Simulation summary

Zn2InGaAl2O8 (Pm) / DFT-PBE / ΔEf -2.07 eV per atom
BaPbZr2O6 (Pmm2) / DFT (r2SCAN) (remark: doubtful: it includes the strain energy of another functional's geometry) / ΔEf -3.20 eV per atom
AgAuSc2O4 (P-6m2) / MACE-MPA-0 (machine-learned potential) / ΔEf -2.36 eV per atom
ZnCdRh4O8 (F-43m) / WC (remark: doubtful: it includes the strain energy of another functional's geometry) / ΔEf -0.86 eV per atom
W2SeTe3 (P3m1) / rVV10 / ΔEf -0.07 eV per atom
CoAg (R-3m) / MACE-MPA-0 (machine-learned potential) / ΔEf 0.44 eV per atom
Ti2PtCu (P4/mmm) / DFT-PBE / ΔEf -0.46 eV per atom
MoSeTe (P-6m2) / PBE+D3(BJ) / ΔEf -0.46 eV per atom
HgAl3 (P-6m2) / PET-MAD-S 1.6 (machine-learned potential) / ΔEf 0.16 eV per atom
Ba4Y2ScGaSe10 (Cm) / DFT-PBEsol / ΔEf -1.79 eV per atom
Al8P3As5 (Pm) / MS2 (remark: doubtful: it includes the strain energy of another functional's geometry) / ΔEf -0.66 eV per atom
TiNbCo4 (F-43m) / MACE-MPA-0 (machine-learned potential) / ΔEf -0.23 eV per atom
LaCo2In7 (I4/mmm) / DFT-PBE / ΔEf -0.15 eV per atom
In6GaN2As5 (R3m) / PBE+D4 / ΔEf 0.01 eV per atom
CdCuS2 (P3m1) / DFT-PBEsol / ΔEf -0.34 eV per atom
ZrMoN2 (P-3m1) / PET-OMat-S (machine-learned potential) / ΔEf -0.87 eV per atom
PtSTe (Cm) / MACE-MPA-0 (machine-learned potential) (remark: doubtful: it includes the strain energy of another functional's geometry) / ΔEf -0.30 eV per atom
Bi3Sb5 (Cm), Cm order with 58% unlike pairs / SevenNet-l3i5 (machine-learned potential) / ΔEf -0.01 eV per atom
CsNaF2 (P4/mmm) / DFT-PBE / ΔEf -2.46 eV per atom
HgZnSe2 (P3m1), P3m1 order with 12% unlike pairs / PET-MAD-S 1.6 (machine-learned potential) / ΔEf -0.53 eV per atom
HfSiO4 (Cmmm) / LAK / ΔEf -3.20 eV per atom [experiment: HfSiO4 (I41/amd): formation enthalpy -2050 kJ/mol (powder, 298 K, drop solution calorimetry)]
Ir4ZnAlB4 (C2/m) / DFT (r2SCAN) (remark: doubtful: it includes the strain energy of another functional's geometry) / ΔEf -0.41 eV per atom
Si4C (Imma) / PW91 (remark: doubtful: it includes the strain energy of another functional's geometry) / ΔEf 0.48 eV per atom
Cu6GaSi (Pmm2) / PBEsol+D3(BJ) (remark: doubtful: it includes the strain energy of another functional's geometry) / ΔEf -0.15 eV per atom